DFT results

Al5P3As2 (space group R3m) by DFT-PBE -> V/N 22 A^3/atom
GeSiO4 (space group P321) by DFT-PBE -> effective mass of electrons 0.57 m_e
NiAs-type NiBi (space group P63/mmc, no. 194) by DFT-PBEsol -> density 11.78 g/cm3, ⟨d_NN⟩ 2.642 Å, lattice constant a 4.107 Å, length of lattice vector c 5.168 Å, mean bond length between the Bi site and its 6 nearest neighbours 2.700 Å; vs experiment: a = 4.07, c = 5.34 Å (NiAs type, 55 at% Ni)
HfMoN2 (space group P-3m1, no. 164) by DFT-PBE -> mean Fermi velocity ⟨v_F⟩ 3.786 10⁵ m/s
O3-NaVS2 by DFT-PBE (remark: not the ground state) -> magnetization M 0.5 μ_B/atom
cubic double perovskite Ba2YNbO6, keeping the Ba2ScNbO6 lattice by WC -> computed lowest direct bandgap 3.083 eV; vs experiment: unstrained Ba2YNbO6 (Fm-3m): band gap = 3.8 eV (powder, diffuse reflectance)
ordered Cd0.5Zn0.5Te (space group R3m, no. 160), under biaxial strain of -1.2% in the (0001) plane by HSE06@PBE -> computed lowest direct bandgap 1.345 eV
In2Te2S (space group R3m, no. 160) by PBE+D3(BJ) -> E_form -0.3 eV per atom
MoSi2-type Hf2Cu (space group I4/mmm, no. 139), under biaxial strain of -1.6% in the (001) plane by r2SCAN+SOC -> electronic density of states near the Fermi level (within about 0.2 eV) 0.449 states/eV per atom, mean Fermi velocity ⟨v_F⟩ 4.003 10⁵ m/s
Cd3SSeTe (space group P3m1, no. 156), under biaxial strain of -1.5% in the (0001) plane by Stillinger-Weber (force field) -> lowest zone-centre optic mode frequency (negative when imaginary) 53.99 1/cm
rutile TiO2, uniaxial strain ∥ [001]: -0.75% by PET-MAD-S 1.6 (machine-learned potential) -> V/N 10 A^3/atom; vs experiment: unstrained TiO2 (P42/mnm): volume = 10.40 Å³/atom (diffraction)
SiGe15 (space group P3m1), +1% biaxial strain in the (0001) plane by Tersoff (force field) -> strain energy 2.550 meV/atom, average of the two in-plane principal stresses (tension taken as positive) 1.788 GPa
BiSe (space group Fm-3m, no. 225) by DFT-PBE -> electronic density of states near the Fermi level (within about 0.2 eV) 0.752 states/eV per atom, mean Fermi velocity ⟨v_F⟩ 9.389 10⁵ m/s
TaVS4 (space group P-6m2, no. 187) by PBE+D3(BJ) -> electronic density of states near the Fermi level (within about 0.2 eV) 0.598 states/eV per atom, spin polarization near the Fermi level -19.81 %, max. atomic spin moment m_s 0.816 Bohr magnetons
ordered MgCl1.5Br0.5 (space group P-6m2, no. 187) by DFT-r2SCAN -> lowest zone-centre optic mode frequency (negative when imaginary) 53.79 1/cm, mean high-frequency relative permittivity 2.687
LiScZn2O4 (space group P4/mmm, no. 123) by rigid-ion Morse (force field) -> largest normal-mode wavenumber at the simulation cell's Brillouin-zone center 803.2 1/cm